* ordered Mg$_{0.5}$Zn$_{0.5}$Te [P-4m2], -1.5% (001) biaxial strain: DFT-PBEsol G$_{Hill}$ 15.76 GPa, VRH Young's modulus 42.39 GPa, elastic stiffness coefficient c$_{11}$ 73.61 GPa, elastic stiffness coefficient c$_{12}$ 23.60 GPa, elastic stiffness coefficient c$_{13}$ 37.55 GPa
* BaAlGeH [P3m1]: PET-OMAD-S (machine-learned potential) G$_{Hill}$ 35.56 GPa, VRH Young's modulus 85.17 GPa, elastic stiffness coefficient c$_{11}$ 114.8 GPa, elastic stiffness coefficient c$_{12}$ 31.21 GPa, elastic stiffness coefficient c$_{13}$ 23.63 GPa, elastic stiffness coefficient c$_{33}$ 59.28 GPa
* TiNbRu$_2$ [P4/mmm]: SevenNet-l3i5 (machine-learned potential) G$_{Hill}$ 43.93 GPa, VRH Young's modulus 124.1 GPa, elastic stiffness coefficient c$_{11}$ 273.2 GPa, elastic stiffness coefficient c$_{12}$ 209.9 GPa, elastic stiffness coefficient c$_{13}$ 219.4 GPa, elastic stiffness coefficient c$_{33}$ 279.6 GPa
* antifluorite rubidium sulphide, -1.6% (001) biaxial strain: DFT-PBEsol G$_{Hill}$ 8.16 GPa, VRH Young's modulus 21.55 GPa, elastic strain energy 3.165 meV atom⁻¹, half-trace of the in-plane stress tensor (compression negative) -0.580 GPa, VRH Poisson's ratio 0.321
* Rb$_2$PdC$_2$ [P-3m1]: PET-OMAD-S (machine-learned potential) G$_{Hill}$ 14.23 GPa, VRH Young's modulus 37.50 GPa, VRH Poisson's ratio 0.317
* ordered Ge$_{0.75}$Si$_{0.25}$ [P-4m2], uniaxial [001] strain of +1.5%: DFT-PBEsol G$_{Hill}$ 52.86 GPa, VRH Young's modulus 127.5 GPa, elastic stiffness coefficient c$_{11}$ 153.5 GPa, elastic stiffness coefficient c$_{12}$ 19.62 GPa, elastic stiffness coefficient c$_{13}$ 44.35 GPa, elastic stiffness coefficient c$_{33}$ 127.7 GPa
* ordered Cs$_{0.25}$Rb$_{0.75}$Br [Pm-3m]: DFT-PBE G$_{Hill}$ 5.94 GPa, VRH Young's modulus 15.19 GPa, frequency of the highest optical mode at Γ in the computed cell 90.24 cm⁻¹, E$_{mix}$ (ref. RbBr and CsBr, both Fm-3m) 7.704 meV atom⁻¹, VRH Poisson's ratio 0.279, v$_L$ (polycrystal) 2.442 km s⁻¹
* In2GaN3 [I-4m2]: DFT-PBEsol G$_{Hill}$ 64.90 GPa, VRH Young's modulus 170.0 GPa, elastic stiffness coefficient c$_{11}$ 256.9 GPa, elastic stiffness coefficient c$_{12}$ 62.85 GPa, elastic stiffness coefficient c$_{13}$ 124.9 GPa, elastic stiffness coefficient c$_{33}$ 202.8 GPa
* rock-salt strontia: PBEsol+D3(BJ) G$_{Hill}$ 66.68 GPa, VRH Young's modulus 164.2 GPa, elastic stiffness coefficient c$_{11}$ 212.8 GPa, elastic stiffness coefficient c$_{12}$ 46.58 GPa, elastic stiffness coefficient c$_{44}$ 57.51 GPa, VRH Poisson's ratio 0.232; vs measured: shear modulus 58.1 GPa (298 K), Young's modulus 143 GPa (cubic, polycrystal, 293 K), C11 172.6 GPa (single crystal, 200 K), C12 45 GPa (NaCl type, single crystal, 298 K), C44 59 GPa (cubic, single crystal, 300 K), Poisson's ratio 0.21
* B2 IrGa: PET-OMAD-S (machine-learned potential) G$_{Hill}$ 72.19 GPa, VRH Young's modulus 195.2 GPa, elastic stiffness coefficient c$_{11}$ 290.4 GPa, elastic stiffness coefficient c$_{12}$ 184.8 GPa, elastic stiffness coefficient c$_{44}$ 89.06 GPa, VRH Poisson's ratio 0.352
* cubic cadmium(II) fluoride: DFT-PBEsol G$_{Hill}$ 31.32 GPa, VRH Young's modulus 85.71 GPa, elastic stiffness coefficient c$_{11}$ 181.5 GPa, elastic stiffness coefficient c$_{12}$ 71.99 GPa, elastic stiffness coefficient c$_{44}$ 21.16 GPa; vs measured: shear modulus 33.01 GPa (fluorite, 295 K, Hill average of single-crystal constants, ultrasonic pulse), C11 184 GPa (cubic), C12 66.7 GPa, C44 21.8 GPa
* rock-salt cesium fluoride [Fm-3m]: DFT-PBEsol G$_{Hill}$ 10.95 GPa, VRH Young's modulus 28.82 GPa, elastic stiffness coefficient c$_{11}$ 50.46 GPa, elastic stiffness coefficient c$_{12}$ 13.89 GPa, elastic stiffness coefficient c$_{44}$ 7.67 GPa; vs measured: shear modulus 9.61 GPa (NaCl structure, polycrystal, 298 K, Voigt-Reuss-Hill average of single-crystal constants, from single-crystal elastic constants), Young's modulus 25.41 GPa (NaCl structure, polycrystal, 298 K, Voigt-Reuss-Hill average of single-crystal constants, from single-crystal elastic constants), C11 44.06 GPa (NaCl structure, single crystal, 298 K, adiabatic, ultrasonic), C12 15.4 GPa (rocksalt), C44 7.58 GPa (rocksalt)
* cesium bromide [Pm-3m], in the CsCl lattice: AM05 G$_{Hill}$ 14.43 GPa, VRH Young's modulus 36.54 GPa, elastic stiffness coefficient c$_{11}$ 43.57 GPa, elastic stiffness coefficient c$_{12}$ 17.18 GPa, elastic stiffness coefficient c$_{44}$ 15.32 GPa; vs measured: CsBr (Pm-3m): C11 34.4 GPa (at 4.2 K, on a single crystal), C12 10.3 GPa (at 4.2 K, on a single crystal); unstrained CsBr (CsCl structure, Pm-3m): shear modulus 8.84 GPa (293 K, Hill average of single-crystal constants, ultrasonic pulse); unstrained CsBr (cubic, Pm-3m): Young's modulus 23 GPa (polycrystal, 293 K)
* rock-salt RbBr [Fm-3m]: PET-OMAD-S (machine-learned potential) G$_{Hill}$ 6.79 GPa, VRH Young's modulus 17.24 GPa, elastic stiffness coefficient c$_{11}$ 31.14 GPa, elastic stiffness coefficient c$_{12}$ 3.11 GPa, elastic stiffness coefficient c$_{44}$ 3.99 GPa, VRH Poisson's ratio 0.269; vs measured: shear modulus 6.46 GPa, Young's modulus 17 GPa (polycrystal, 298 K), C11 31.57 GPa (NaCl structure, single crystal, 298 K, adiabatic, ultrasonic), C12 4.8 GPa (single crystal), C44 3.85 GPa (rock salt, single crystal), Poisson's ratio 0.29 (polycrystal, 298 K)
* zinc-blende boron phosphide, at 5 gigapascals: DFT-PBEsol G$_{Hill}$ 169.5 GPa, VRH Young's modulus 390.9 GPa, elastic stiffness coefficient c$_{11}$ 368.7 GPa, elastic stiffness coefficient c$_{12}$ 97.50 GPa, elastic stiffness coefficient c$_{44}$ 196.8 GPa; vs measured: BP (F-43m) at ambient pressure: shear modulus 157 GPa (polycrystal, derived from nanoindentation modulus and X-ray bulk modulus), Young's modulus 324 GPa, C11 354 GPa (single crystal, picosecond interferometry at room temperature), C12 100 GPa (293 K), C44 160 GPa (293 K)
* ordered ZnS$_{0.5}$Te$_{0.5}$ [P-4m2], -1.5% (001) biaxial strain: DFT-PBEsol G$_{Hill}$ 27.61 GPa, VRH Young's modulus 72.70 GPa, elastic stiffness coefficient c$_{11}$ 114.5 GPa, elastic stiffness coefficient c$_{12}$ 31.36 GPa, elastic stiffness coefficient c$_{13}$ 52.57 GPa
* Na2Te [Fm-3m]: DFT-PBEsol G$_{Hill}$ 11.56 GPa, VRH Young's modulus 29.13 GPa, elastic stiffness coefficient c$_{11}$ 34.35 GPa, elastic stiffness coefficient c$_{12}$ 13.13 GPa, elastic stiffness coefficient c$_{44}$ 12.24 GPa
* LuHf$_2$B$_6$ [R-3m]: PET-OMAD-S (machine-learned potential) G$_{Hill}$ 203.1 GPa, VRH Young's modulus 479.5 GPa, frequency of the highest optical mode at Γ in the computed cell 774.8 cm⁻¹, E$_{mix}$ (ref. LuB$_2$ and HfB$_2$, both P6/mmm) 0.966 meV atom⁻¹, VRH Poisson's ratio 0.181, v$_L$ (polycrystal) 6.896 km s⁻¹
* HfSiC$_2$ [R3m]: optB88-vdW (remark: doubtful: the cell is unstable against strain in DFT) G$_{Hill}$ 42.16 GPa, VRH Young's modulus 116.8 GPa, elastic stiffness coefficient c$_{11}$ 297.1 GPa, elastic stiffness coefficient c$_{12}$ 88.74 GPa, elastic stiffness coefficient c$_{13}$ 97.15 GPa, elastic stiffness coefficient c$_{33}$ 372.2 GPa
* dicalcium plumbide [Fm-3m]: PET-OMAD-S (machine-learned potential) G$_{Hill}$ 13.54 GPa, VRH Young's modulus 34.76 GPa, elastic stiffness coefficient c$_{11}$ 47.60 GPa, elastic stiffness coefficient c$_{12}$ 16.33 GPa, elastic stiffness coefficient c$_{44}$ 12.30 GPa, VRH Poisson's ratio 0.283
* villiaumite (sodium fluoride): PET-OMAD-S (machine-learned potential) G$_{Hill}$ 31.29 GPa, VRH Young's modulus 76.54 GPa, elastic stiffness coefficient c$_{11}$ 97.92 GPa, elastic stiffness coefficient c$_{12}$ 20.11 GPa, elastic stiffness coefficient c$_{44}$ 27.04 GPa, frequency of the highest optical mode at Γ in the computed cell 275.3 cm⁻¹; vs measured: shear modulus 31 GPa (polycrystal, 298 K), Young's modulus 76 GPa, C11 97 GPa (NaCl type, single crystal, 300 K), C12 24.59 GPa (single crystal, 300 K), C44 28.1 GPa (rocksalt)
* cubic strontium fluoride [Fm-3m]: DFT-PBEsol G$_{Hill}$ 34.45 GPa, VRH Young's modulus 89.50 GPa, elastic stiffness coefficient c$_{11}$ 126.1 GPa, elastic stiffness coefficient c$_{12}$ 48.24 GPa, elastic stiffness coefficient c$_{44}$ 31.74 GPa; vs measured: shear modulus 35 GPa (298 K, ultrasonic pulse superposition), Young's modulus 85 GPa (single crystal), C11 124 GPa, C12 43.05 GPa (fluorite, single crystal, 300 K, ultrasonic), C44 31.28 GPa (fluorite, single crystal, 300 K, ultrasonic)
* ordered Cd$_{0.5}$Hg$_{0.5}$Te [P3m1]: DFT-PBEsol G$_{Hill}$ 13.39 GPa, VRH Young's modulus 36.26 GPa, elastic stiffness coefficient c$_{11}$ 60.38 GPa, elastic stiffness coefficient c$_{12}$ 35.29 GPa, elastic stiffness coefficient c$_{13}$ 27.56 GPa, elastic stiffness coefficient c$_{33}$ 70.92 GPa
* CuZnP [F-43m]: PET-OMat-S (machine-learned potential) G$_{Hill}$ 43.57 GPa, VRH Young's modulus 112.4 GPa, elastic stiffness coefficient c$_{11}$ 135.7 GPa, elastic stiffness coefficient c$_{12}$ 65.59 GPa, elastic stiffness coefficient c$_{44}$ 50.40 GPa, VRH Poisson's ratio 0.289